{"formula": "inverse Heusler Mn2CoSi", "sg": "F-43m", "xc": "r²SCAN", "remark": "doubtful", "E_form [eV/atom]": -0.34}
{"formula": "In3As2Sb", "sg": "Pmn21", "xc": "HSEsol", "computed band gap [eV]": 0.00}
{"formula": "Sr2Fe2OS2H2", "sg": "I4/mmm", "case": "fixed Sr2Fe2OS2F2 cell", "xc": "r²SCAN", "electronic DOS in a window of about ±0.2 eV centered on the Fermi energy [states/eV per atom]": 0.248, "spin polarization near E_F [%]": -99.80, "maximum local spin moment [μ_B]": 3.432}
{"formula": "CsC2O2", "sg": "C2/m", "case": "-1.2% strain applied along the [010] axis", "xc": "r²SCAN", "distance from cesium to the furthest atom in its first coordination sphere [Å]": 3.181, "average strain perpendicular to the loading direction [%]": 0.553}
{"formula": "half-Heusler MgCuSb", "sg": "F-43m", "xc": "LDA", "V/N [Å³ per atom]": 18.8, "lab value": "volume = 19.55 Å³/atom (diffraction)"}
{"formula": "MgMn2Se2Te", "sg": "Imm2", "case": "fixed MgZn2Se2Te cell", "xc": "r2SCAN+rVV10", "maximum local spin moment [μ_B]": 4.433}
{"formula": "Na2LaO6I", "sg": "R-3", "case": "-1% biaxial strain parallel to (11-20)", "xc": "HSE06", "computed band gap [eV]": 4.42}
{"formula": "double perovskite cesium sodium yttrium fluoride", "xc": "GGA-PBEsol", "lowest zone-centre optic mode frequency (negative when imaginary) [cm⁻¹]": 61.15, "average lattice thermal conductivity at 300 K [W/m·K]": 0.764, "isotopically pure lattice thermal conductivity κ_pure at 300 K, averaged over x, y and z [W/m·K]": 0.764}
{"formula": "Mg2GeO4 (magnesium orthogermanate)", "sg": "Cmc21", "case": "at a pressure of 5 GPa", "xc": "BLYP", "computed E_g (direct) [eV]": 3.252, "lab value": "Mg2GeO4 (spinel, Fd-3m): optical gap = 5.1 eV (film, spectroscopic ellipsometry)"}
{"formula": "Tl2PdO2", "sg": "Cmc21", "xc": "r²SCAN", "hole effective mass (harmonic mean over directions) [mₑ]": 0.688}
{"formula": "In2GaAl2N5", "sg": "R3m", "xc": "GGA-PBEsol", "computed E_g (direct) [eV]": 0.696}
{"formula": "Na2HgSiTe4", "sg": "I-42m", "xc": "MS2", "E_form [eV/atom]": -0.40}
{"formula": "B2PAs", "sg": "P-4m2", "case": "+0.75% biaxial strain parallel to (100)", "xc": "GGA-PBEsol", "V/N [Å³ per atom]": 12.7}
{"formula": "VPd2", "sg": "Immm", "case": "-1.6% strain applied along the [001] axis", "xc": "GGA-PBEsol", "V/N [Å³ per atom]": 13.8, "lab value": "unstrained VPd2 (Immm): volume = 14.18 Å³/atom (diffraction)"}
{"formula": "SnPbGe2", "sg": "Pmc21", "xc": "AM05", "electronic DOS in a window of about ±0.2 eV centered on the Fermi energy [states/eV per atom]": 0.092}
{"formula": "Pb3ZnS4", "sg": "P4/mmm", "case": "fixed Pb3SnS4 cell", "xc": "r²SCAN", "lowest zone-centre optic mode frequency (negative when imaginary) [cm⁻¹]": -149.7}
{"formula": "BaGeP", "sg": "P-6m2", "xc": "r²SCAN", "E_form [eV/atom]": -0.67}
{"formula": "VCoGe", "sg": "P63/mmc", "case": "-0.8% biaxial strain parallel to (0001)", "xc": "HSE06", "V/N [Å³ per atom]": 12.0}
{"formula": "rock-salt magnesium selenide", "sg": "Fm-3m", "case": "-3% strain applied along the [111] axis", "xc": "GGA-PBEsol", "lowest zone-centre optic mode frequency (negative when imaginary) [cm⁻¹]": 199.7}
{"formula": "Ru4Al9In3", "sg": "P2/m", "xc": "r²SCAN", "remark": "doubtful: the cell and its end members may not have kept one structure", "enthalpy of mixing ΔH_mix from the P42/mnm end members RuIn3 and RuAl3 [meV per atom]": 32.48}
{"formula": "GdVO4", "sg": "I41/a", "xc": "GGA-PBEsol", "magnetic moment per atom [μB per atom]": 1.17}
{"formula": "RbKAg2Se2", "sg": "P-3m1", "xc": "HSE06", "computed band gap [eV]": 1.10}
{"formula": "ordered Hf0.75Zr0.25O2", "sg": "P-4m2", "case": "-2.25% biaxial strain parallel to (100)", "xc": "LDA", "E_strain [meV per atom]": 12.82, "average in-plane stress (tensile positive) [GPa]": -8.763}
{"formula": "B3As2Sb", "sg": "P3m1", "xc": "GGA-PBEsol", "V/N [Å³ per atom]": 15.1}